Calculated properties

Ag1 Ga1 H6 K2 (space group Fm-3m), at 6 GPa by MACE-MPA-0 (machine-learned potential) => average volume per atom 11 Å3/atom
Ag1 Ru2 Ta1 (space group Fm-3m), at 10 GPa by MACE-MPA-0 (machine-learned potential) => average volume per atom 15 Å3/atom
Li2TaNbO6 (space group R3), +0.8% biaxial strain in the (0001) plane by PBEsol0 => theoretical band gap 5.7 eV
Ge1 Pd2 Si1 (space group P2_1/m), +0.75% uniaxial strain along [010] by PBE => D(E) averaged from about 0.2 eV below to about 0.2 eV above E_F 0.279 states/eV per atom
Hf1 O8 Sn3 (space group R-3m) by PBEsol => mass density 8.411 g/cm^3, mean nearest-neighbor separation 2.181 Å, lattice parameter along the a axis 3.539 Å, unit cell dimension c 36.18 Å, avg. NN distance at the Sn site (8 neighbors) 2.201 Å
In3GaAl2N6 (space group Cm), -2% uniaxial strain along [100] by PBEsol => average volume per atom 13 Å3/atom
Cd3 Mg2 S1 Te4 (space group Cm) by SCAN (remark: doubtful: it includes the strain energy of another functional's geometry) => E_f -0.8 eV per atom
Co1 Pd2 Pt1 Si4 (space group Pm) by PBEsol => average volume per atom 14 Å3/atom
GeGaInSe4 (space group I-4m2) by MACE-MPA-0 (machine-learned potential) (remark: without LO-TO splitting) => highest phonon wavenumber at q = 0 (without LO–TO splitting) 214 cm-1
Mn3 O1 Pt1 (space group P-4m2), +1.6% uniaxial strain along [110], other dimensions held by PBEsol => D(E) averaged from about 0.4 eV below to about 0.4 eV above E_F 0.932 states/eV per atom, maximum local spin moment 2.805 μB, strain energy 1.711 meV per atom, uniaxial stress (+ tensile, − compressive) 3.805 GPa
Hf3 N5 Ti2 (space group R-3m), +2% uniaxial strain along [0001] by rev-vdW-DF2 => D(E) averaged from about 0.2 eV below to about 0.2 eV above E_F 0.365 states/eV per atom
Ca2 N2 Zn1 (space group I4/mmm) by PBEsol+D3(BJ) => bulk modulus B_0 102 GPa
InS (space group C2/m), +1% biaxial strain in the (010) plane by CHGNet 0.3.0+D3(BJ) (machine-learned potential) (remark: doubtful: it relaxed to a cell whose proportions differ from the given one's by over 8%) => average volume per atom 23 Å3/atom; vs experimental value: unstrained InS (Pnnm): volume 23.29 Å³/atom (diffraction)
Ba3 Hf2 O12 Sr1 Zr2 (space group I4mm) by SevenNet-0 (machine-learned potential) (remark: without LO-TO splitting) => highest phonon wavenumber at q = 0 (without LO–TO splitting) 797 cm-1
Ge2 Pb1 Si1 (space group P3m1), -0.8% biaxial strain in the (0001) plane by PET-OMAD-S (machine-learned potential) => strain energy 1.022 meV per atom, mean in-plane stress σ_∥ (positive = tensile) -0.786 GPa
Al2 Li3 (space group R-3m) by PBE => average volume per atom 16 Å3/atom
Ti3C2Ge MAX phase, +1.2% biaxial strain in the (0001) plane by PET-OMAD-S (machine-learned potential) => average volume per atom 12 Å3/atom
CdI2-type PdTe2, +1.6% biaxial strain in the (0001) plane, other dimensions held by PBEsol => D(E) averaged from about 0.2 eV below to about 0.2 eV above E_F 0.468 states/eV per atom, mean Fermi speed 6.771 10⁵ m/s, strain energy 6.669 meV per atom, mean in-plane stress σ_∥ (positive = tensile) 2.704 GPa
α-TiO by GFN1-xTB (tight binding) (remark: doubtful: it relaxed to a cell whose proportions differ from the given one's by over 8%) => average volume per atom 11 Å3/atom; vs experimental value: volume 10.80 Å³/atom (diffraction)
Rb2 S3 (space group Cmc2_1), -1% biaxial strain in the (100) plane by LDA (remark: doubtful: the differences between the cells may be largely numerical noise or rounding) => direction-averaged hole mass m_h (harmonic mean) 3.015 m_0
Al1 Co1 (space group R-3m) by rSCAN => magnetization M 0.5 Bohr magnetons per atom
Al2 As1 P1 (space group P-4m2), -1.5% uniaxial strain along [110] by HSE06 => theoretical band gap 2.0 eV
stishovite (SiO2) by HSE06@PBE => theoretical minimum direct band gap 7.158 eV; vs experimental value: optical gap 8.75 eV (single crystal, 290 K, optical absorption threshold)
Fe1 Pd1 (space group P-6m2) by SevenNet-0 (machine-learned potential) => average volume per atom 14 Å3/atom